How well do first-principles methods describe Tl2SnS3 (C2/m)?

Volume. Calculations give 27.34 Å³/atom with optB86b-vdW, 29.63 Å³/atom with DFT-PBE, 28.01 Å³/atom with AM05, 25.26 Å³/atom with DFT (LDA), 26.7 Å³/atom with vdW-DF-cx, 28.26 Å³/atom with DFT-r2SCAN, 29.21 Å³/atom with DFT-HSE06, 26.66 Å³/atom with DFT-PBEsol, 32.44 Å³/atom with B3LYP, 27.87 Å³/atom with r²SCAN+D4, 27.23 Å³/atom with vdW-DF3-opt2, 27.33 Å³/atom with r²SCAN+D3, 28.3 Å³/atom with r²SCANh and 29.08 Å³/atom with PBE0. In the lab it is 27.15 Å³/atom (diffraction).

Band gap. Calculations give 0.91 eV with DFT-PBE, 1.20 eV with DFT-r2SCAN, 2.36 eV with PBE0, 0.24 eV with DFT (LDA), 0.65 eV with rVV10, 1.40 eV with DFT-HSE06, 1.09 eV with BEEF-vdW, 0.54 eV with DFT-PBEsol, 1.31 eV with mBJ, on the r²SCAN+rVV10 structure, 1.03 eV with r²SCAN, corrected for spin-orbit coupling, 1.03 eV with MS2, 1.33 eV with HSE06+D3, 5.53 eV with LC-ωPBE, on the r²SCAN+rVV10 structure and 1.07 eV with r²SCAN+rVV10. In the lab it is 1.44 eV (indirect).

Density. Calculations give 6.11 g/cm³ with DFT-r2SCAN and 6.36 g/cm³ with r²SCAN+rVV10. In the lab it is 6.27 g/cm³ (monoclinic) and 6.3 g/cm³ (monoclinic, calculated from lattice parameters, X-ray density).